{"compound": "orthorhombic Ag1 Na1 Rb2 Se4 Ti1", "space_group": "C222", "system": "P = 8 GPa", "method": "HSE06", "calculated smallest direct gap [eV]": 1.947}
{"compound": "hexagonal B2 Ba3 O12 Ti3", "space_group": "P-62m", "method": "HSE06+BSE", "binding energy of the lowest direct exciton [eV]": 0.706, "energy of the lowest bright exciton [eV]": 3.575, "refractive index at 589 nm with excitons": 2.235}
{"compound": "Al8P3As4Sb", "space_group": "Pm", "method": "PBEsol", "lowest optical phonon at the zone centre (negative if imaginary) [cm⁻¹]": 49.03}
{"compound": "trigonal Pt1 S3 Se1 Ta1", "space_group": "P3m1", "method": "LDA", "density of states within about 0.2 eV of the Fermi level [states/eV per atom]": 0.602}
{"compound": "monoclinic copper indium telluride (CuInTe2)", "space_group": "Cm", "lab value": "CuInTe2 (I-42d): volume = 29.33 Å³/atom (diffraction)", "method": "HSE06", "volume [Å³ per atom]": 30.6}
{"compound": "BeHgZn2S4", "space_group": "R3m", "system": "+1.5% uniaxial strain along [1-100], other dimensions held", "method": "PBEsol", "remark": "doubtful", "static permittivity": 11.4}
{"compound": "hexagonal Ag1 Au1 K6 O2", "space_group": "P-6m2", "method": "AM05", "remark": "doubtful", "hole mass (harmonic mean over directions) [m_e]": 3.173}
{"compound": "LaRu2In2C", "space_group": "P4/mmm", "method": "PBEsol+DMFT", "calculated band gap [eV]": 0.00}
{"compound": "trigonal Nb1 S2 Se6 Sn3", "space_group": "P3m1", "method": "r²SCAN+D3(BJ)", "volume [Å³ per atom]": 24.0}
{"compound": "tetragonal ordered In0.2Ga0.8P", "space_group": "I-4", "method": "GFN1-xTB (tight binding)", "shear modulus (Hill average) [GPa]": 37.97, "Young's modulus (Hill average) [GPa]": 96.87, "elastic constant C11 [GPa]": 114.3, "elastic constant C12 [GPa]": 46.08, "elastic constant C13 [GPa]": 54.94, "elastic constant C33 [GPa]": 107.3}
{"compound": "rhombohedral Ba1 P2 Ti1", "space_group": "R-3m", "system": "fixed BaZrP2 cell", "method": "HSE06", "calculated band gap [eV]": 0.00}
{"compound": "Cu3Ge", "space_group": "I4/mmm", "method": "r2SCAN", "resistivity at 300 K [μΩ cm]": 7.4}